DFT results

Ga₃AlN₄ (space group Pm)
functional: GLLB-SC
computed lowest direct bandgap: 3.920 eV
observed: Ga3AlN4 (alloy, P63mc): band gap = 3.95 eV (film, 106 nm, 300 K, spectroscopic ellipsometry)

SnO (space group Pmn21)
functional: GW (G0W0 from PBE)
computed band gap E_g: 2.2 eV
observed: SnO (P4/nmm): band gap = 0.7 eV (indirect, optical absorption)